DFT results

Within GGA-PBEsol, Rb2ZrClI3Br2 (space group Cm) (+3% uniaxial strain along [001], other dimensions held) is found to have a computed lowest direct band-gap energy E_dir of 1.932 eV.
Within HSE06, magnesium silicon nitride (space group P3m1, No. 156) is found to have a computed lowest direct band-gap energy E_dir of 2.968 eV. Experiment gives MgSiN2 (Pna21) a smallest direct gap of 6.35 eV (film, optical transmittance).
Within GGA-PBEsol, Al₆PAs₅ (space group P4̄m2, No. 115) (at 4 GPa) is found to have a computed lowest direct band-gap energy E_dir of 1.222 eV.
Within GW (G0W0 from r2SCAN), Pb₂Hg₃Te₅ (space group I4̄m2, No. 119) is found to have a computed lowest direct band-gap energy E_dir of 1.091 eV.
Ga3P2As (space group P3m1) was studied in PBE0@PBE, where its computed lowest direct band-gap energy E_dir equals 2.818 eV.
Within evGW@r2SCAN, TiPtSi (space group F4̄3m, No. 216) is found to have a computed lowest direct band-gap energy E_dir of 2.479 eV.
Within PBEsol+D3, Sb₃O₄Br (space group P4/mmm, No. 123) is found to have a computed lowest direct band-gap energy E_dir of 1.058 eV.
Within LDA, AlIn₃P₃As (space group Pm, No. 6) is found to have a computed lowest direct band-gap energy E_dir of 0.793 eV.
Within N12-SX, In₃GaSe₂S₂ (space group R3m, No. 160) is found to have a computed lowest direct band-gap energy E_dir of 1.602 eV.
AgLiCdSiS4 (space group I-4) was studied in mBJ, where its computed lowest direct band-gap energy E_dir equals 3.091 eV.
Within TASK, MgCdSSe (space group R3m) is found to have a computed lowest direct band-gap energy E_dir of 3.016 eV.
Within HSE06, BCT-zinc oxide is found to have a computed lowest direct band-gap energy E_dir of 2.499 eV. Experiment gives ZnO (P63mc) a band gap of 3.37 eV (300 K).